HSE06 hybrid DFT predicts that IrAl4 (R-3m) has a heat of formation of -0.32 eV/atom.

vdW-DF2 predicts that GeSi4C4Sn (I-4) (uniaxially strained by +1.5% along [001], zero transverse strain) has an E_strain of 2.344 meV/atom and a σ (uniaxial, tension positive) of 3.642 GPa.

rVV10 gives ZrMo2Se8 (C2/m) a density of states within about 0.4 eV of the Fermi energy of 0.615 states/eV per atom.

BLYP gives ordered Ta0.5Nb0.5Mo4 (P-1) (remark: doubtful: it includes the strain energy of another functional's geometry) a heat of formation of -0.06 eV/atom.

PET-OMAD-S (machine-learned potential) gives TaReSi (P-62m) a heat of formation of -0.51 eV/atom.

HSE06 hybrid DFT predicts that Rh7In (Fm-3m) has an incompressibility of 256 GPa.

OFR2 predicts that In4AsP3 (Pm-3m) (-1% uniaxial strain along [110]) has a density of states within about 0.2 eV of the Fermi energy of 0.579 states/eV per atom, an E_strain of 0.412 meV/atom and a σ (uniaxial, tension positive) of -0.867 GPa.

HSE06 hybrid DFT predicts that CaLi4P2 (R-3m) has a heat of formation of -0.93 eV/atom.

r2SCAN meta-GGA predicts that YTi2N3 (P-3m1) (on the lattice of YZr2N3) has a ρλ figure of merit for c-axis transport of 32.12 10⁻¹⁶ Ω m².

When unstrained BaZrO3 (Pm-3m) is measured, the electronic permittivity is 4. DFT (PBEsol) predicts that barium zirconate (I4/mcm) ((001) in-plane biaxial strain of +3%) has a lowest q = 0 optical phonon frequency ν_opt (minus sign if imaginary) of -71.23 cm-1, an orientationally averaged electronic relative permittivity ε_r,∞ of 4.936, a n_avg (long-wavelength limit, mean over directions) of 2.222 and a birefringence (n_e − n_o) of 0.013.

r2SCAN meta-GGA predicts that CsKAg2ZrS4 (P2) (+2.4% biaxial strain in the (010) plane, other dimensions held) has a lowest q = 0 optical phonon frequency ν_opt (minus sign if imaginary) of 15.78 cm-1, an orientationally averaged electronic relative permittivity ε_r,∞ of 4.136 and a n_avg (long-wavelength limit, mean over directions) of 2.034.

When AuSn4 (Aea2) is measured, the volume is 24.84 Å³/atom (diffraction). AM05 predicts that eta-AuSn4 (Ccce) has a mean atomic volume of 24.8 Å³/atom.